Task: estimate the LDA result for the (11-20) surface of hcp Ni (P63/mmc) (6.1 Å film).
Answer: net spin moment 0.67 Bohr magnetons per atom

Task: estimate the HSE06 result for a neutral P-site vacancy (site 3 of 3) in trigonal In₄NP₃ (P3m1, no. 156) (32-atom cell, from the pure elements) (remark: doubtful: it includes the strain energy of another functional's geometry).
Answer: formation energy E_f 2.10 eV

Task: estimate the LDA result for the (110) surface of In2PSb (Amm2) (6.4 Å film).
Answer: calculated band gap 0.00 eV

In experiments on CuInTe2 (I-42d), the band gap is 1.06 eV.
Task: estimate the DD-r2SCANH result for chalcopyrite copper indium ditelluride.
Answer: calculated widest DOS gap near the Fermi level EF 0.891 eV and calculated energy gap between occupied and unoccupied states 0.891 eV

Task: estimate the r²SCAN result for a Ru-for-Pb substitution in galena (lead sulphide) (1 in 16).
Answer: lattice parameter a 5.932 angstrom, ⟨d⟩ from the doped site to its 6 NNs 2.584 angstrom and relative change in mean atomic volume -2.171 %

Q: What does LDA give for the (010) surface plane of monoclinic Ag₂Ca₃Ge₄ (C2/m, no. 12) (8.7 Å film)?
A: The electronic DOS in a window of about ±0.2 eV centered on the Fermi energy is 0.492 states/eV per atom.

Q: What does PBEsol give for trigonal ordered KHgAs₀.₅Sb₀.₅ (P3m1, no. 156)?
A: The bulk modulus is 25 GPa.

Q: What does PBEsol give for Ta2MoMn (P4/mmm)?
A: The Debye temperature (elastic) is 347.5 K.

Q: What does r2SCAN+rVV10 give for triclinic Os₂RuP₁₂ (P-1, no. 2)?
A: The median optical excitation energy is 4.503 eV.

Task: estimate the r²SCAN result for La4Al3GaO12 (P-1).
Answer: CBM effective mass 0.80 m_0

Task: estimate the PBEsol result for a neutral Li interstitial in hexagonal La2O3 (P-3m1) (30-atom cell).
Answer: cell spin magnetic moment 1 Bohr magnetons and max. atomic spin moment ms 0.061 Bohr magnetons

Task: estimate the r²SCAN result for the (110) surface plane of tetragonal W₃Nb₅ (P4/mmm, no. 123) (11.4 Å film).
Answer: mean nearest-neighbour (NN) spacing 2.733 angstrom, slab thickness between the outermost nuclei 9.140 angstrom and shortest interatomic contact 2.700 angstrom

Q: What does PET-OMat-S (machine-learned potential) give for Au6AgBi5In4 (Fmmm)?
A: The enthalpy of formation is 0.03 eV/atom.

Task: estimate the PBEsol result for the (100) surface of LiRaAgAs2 (I-4m2) (9.2 Å film).
Answer: work function Φ 3.02 eV

Task: estimate the r²SCAN result for a Ga-for-Al substitution in orthorhombic WMnAl₂O₈ (Cmmm, no. 65) (1 in 4).
Answer: lattice parameter a 6.238 angstrom, unit cell dimension b 6.513 angstrom, cell parameter along the c axis 5.756 angstrom, ⟨d⟩ from the doped site to its 6 NNs 1.965 angstrom and relative change in mean atomic volume 1.484 %

Task: estimate the LAK result for cubic MoW₂Nb (Fm-3m, no. 225).
Answer: electronic DOS in a window of about ±0.4 eV centered on the Fermi energy 0.421 states/eV per atom